Q: What does r2SCAN give for PbThV2O8 (I-4m2)?
A: The net moment is 0.00 μB per atom.

Q: What does r2SCAN with independent particles and HSE06's gap give for SrCu2GeS4 (P3221) (gap: HSE06, wavelength: 589, thickness: 500)?
A: The spread of the onset of absorption between polarisations is 0.24 eV, the absorption coefficient at 589 nm is 0.00 per μm, the limiting solar efficiency of a film 500 nm thick is 10.7 % and the electronic permittivity by independent particles is 6.15.

Q: What does HSE06 give for CaSnO3 (Cmcm)?
A: The calculated least direct gap is 4.39 eV and the calculated band gap with spin-orbit coupling is 4.39 eV.
Measurements on CaSnO3 (perovskite, Pnma) find an optical gap of 4.44 eV.

Task: estimate the r2SCAN result for Ag₃SF (R3).
Answer: volume 18.3 Å³ per atom

Task: estimate the r2SCAN result for TiV₂Mo (Immm).
Answer: density 6.90 g/cm³, energy above competing phases 36 meV/atom, cohesive energy 4.96 eV/atom and states at Fermi level 1.11 per eV per atom

Q: What does the study of doping limits (r2SCAN, against HSE06's band edges) give for ordered Mg₀.₁₂₅Cd₀.₈₇₅O (P3m1)?
A: The n-type doping limit below the conduction-band bottom is -2.09 eV and the p-type doping limit above the valence-band top is 0.45 eV.

Task: estimate the HSE06 result for Ba3Bi2Se6 (C2/m).
Answer: calculated least direct gap 1.66 eV and calculated band gap with spin-orbit coupling 1.12 eV

Q: What does r2SCAN give for the (100) facet of SrPd₃Bi₂ (C2/m)?
A: The adsorption energy of O by r2SCAN is -0.308 eV, the adsorption energy of OOH by r2SCAN is 2.38 eV and the adsorption energy of O less that of OOH by r2SCAN is -2.69 eV.

Q: What does r2SCAN give for the (01-18) facet of NbV₂C₂ (R-3m)?
A: The work function is 3.77 eV.

Task: estimate the r2SCAN+rVV10 result for the (111) facet of K₂GeSe₃ (P-1) (remark: perhaps lowered by a distortion).
Answer: surface energy 0.25 J/m²

Q: What does r2SCAN give for the (201) facet of Fe₁₃Ge₂ (C2/m)?
A: The surface energy is 2.40 J/m².

Task: estimate the optB86b-vdW result for B1 lead sulfide.
Answer: calculated band gap 0.41 eV
Experimentally, it has a band gap of 0.42 eV (300 K).

Task: estimate the HSE06 result for AgMg2GaTe4 (I-42m).
Answer: calculated band gap 2.18 eV

Task: estimate the r2SCAN+D4 result for LaZn₃As₃ (Pnma).
Answer: shear modulus 41 GPa and Young's modulus 104 GPa

Q: What does r2SCAN+D4 give for Ge₂Te (Cmcm)?
A: The volume is 28.0 Å³ per atom.

Q: What does r2SCAN+rVV10, averaged at 300 K give for CsCd(NO3)Br2 (P63/mmc)?
A: The mean hole mass is 4.58 mₑ.

Task: estimate the r2SCAN+rVV10 result for Sc₃InS (Pnma).
Answer: bulk modulus 78 GPa

Task: estimate the r2SCANh result for copper(I) phosphate (Cu₃PO₄) (P-3m1).
Answer: calculated least direct gap 2.09 eV, density 5.18 g/cm³ and energy above competing phases 99 meV/atom

Q: What does r2SCAN give for the (201) surface of TiTa2B2 (P4/mbm)?
A: The work function is 4.29 eV.

Q: What does r2SCAN give for Sr2Ti3Nb4O18 (P21/c)?
A: The density is 4.90 g/cm³, the energy above competing phases is 37 meV/atom and the cohesive energy is 6.66 eV/atom.

Task: estimate the r2SCAN result for BaAu₂Ga₂ (Pnma).
Answer: net moment 0.00 μB per atom

Task: estimate the r2SCANh result for PbCd16Be7O24 (Pm).
Answer: calculated band gap 1.08 eV

Task: estimate the HSE06 result for CdAlSbS (R3m).
Answer: calculated band gap 1.02 eV

Task: estimate the r2SCAN+rVV10 result for ZrNbGa (I4/mmm).
Answer: shear modulus 49 GPa and Young's modulus 132 GPa

Q: What does r2SCAN give for Tl3Cu3Ta2S8 (C2)?
A: The shear modulus is 10 GPa and the Young's modulus is 25 GPa.

Q: What does r2SCAN give for PdBe8Sn3Si4As16 (I-4)?
A: The density is 4.74 g/cm³, the energy above competing phases is 71 meV/atom, the cohesive energy is 3.61 eV/atom and the states at Fermi level is 0.10 per eV per atom.

Q: What does r2SCAN give for the (010) facet of MgCoSi₂ (Cmcm)?
A: The adsorption energy of whole NH3 in r2SCAN is -1.16 eV.

Q: What does r2SCAN+rVV10 give for CuCd4Zn3Sn8Sb16 (I-4)?
A: The energy of formation is -0.04 eV per atom.

Q: What does DD-r2SCANH with spin-orbit coupling give for CuAl5S8 (F-43m)?
A: The calculated band gap is 2.83 eV.

Task: estimate the r2SCAN result for clinopyroxene CaMnGe₂O₆.
Answer: elongation of the equilibrium shape 1.23, flatness of the equilibrium shape 1.213, share of the equilibrium shape on its main form of face 55 %, mean surface energy of the equilibrium shape 0.83 J/m², formation energy of a 5 nm particle -2.138 eV per atom and sphericity of the equilibrium shape 0.86

Task: estimate the r2SCAN result for BaAl2O4 (Pnma).
Answer: energy of formation -3.01 eV per atom
When BaAl2O4 (P63) is measured, the formation enthalpy is -2324 kJ/mol (298 K, Kubaschewski's thermochemical tables).

Task: estimate the r2SCAN result for lithium chlorosulfonate (LiSO₃Cl) (C2/m).
Answer: volume 17.2 Å³ per atom